{"formula": "Cd6SSe5", "sg": "P31m", "case": "(10-10) surface, 12.8 Å film", "xc": "HSE06", "calculated VBM–CBM gap [eV]": 2.22}
{"formula": "LaScO3", "sg": "No. 11", "measured": "LaScO3 (Pnma): band gap = 6.0 eV (onset of optical conductivity)", "xc": "TASK", "calculated VBM–CBM gap [eV]": 5.66}
{"formula": "Au5Cu4 (001)", "sg": "No. 139", "case": "3.6 Å thick film", "xc": "HSE06", "calculated VBM–CBM gap [eV]": 0.00}
{"formula": "In2PSb (100)", "sg": "No. 5", "case": "10.9 Å thick film", "xc": "HSEsol", "remark": "doubtful: the k-mesh, or the interpolation on it, may be too coarse", "calculated VBM–CBM gap [eV]": 1.29}
{"formula": "Cu4Al4TeSe3S4", "sg": "P1", "xc": "LDA", "calculated VBM–CBM gap [eV]": 1.12}
{"formula": "Ir7Rh2 (0001)", "sg": "No. 162", "case": "13.2 Å thick film", "xc": "LDA", "calculated VBM–CBM gap [eV]": 0.00}
{"formula": "KBaHgSb (110)", "sg": "No. 216", "case": "11.6 Å thick film", "xc": "PBEsol", "calculated VBM–CBM gap [eV]": 0.81}
{"formula": "Nb5Mo4", "sg": "I4/mmm", "xc": "r2SCAN", "calculated VBM–CBM gap [eV]": 0.00}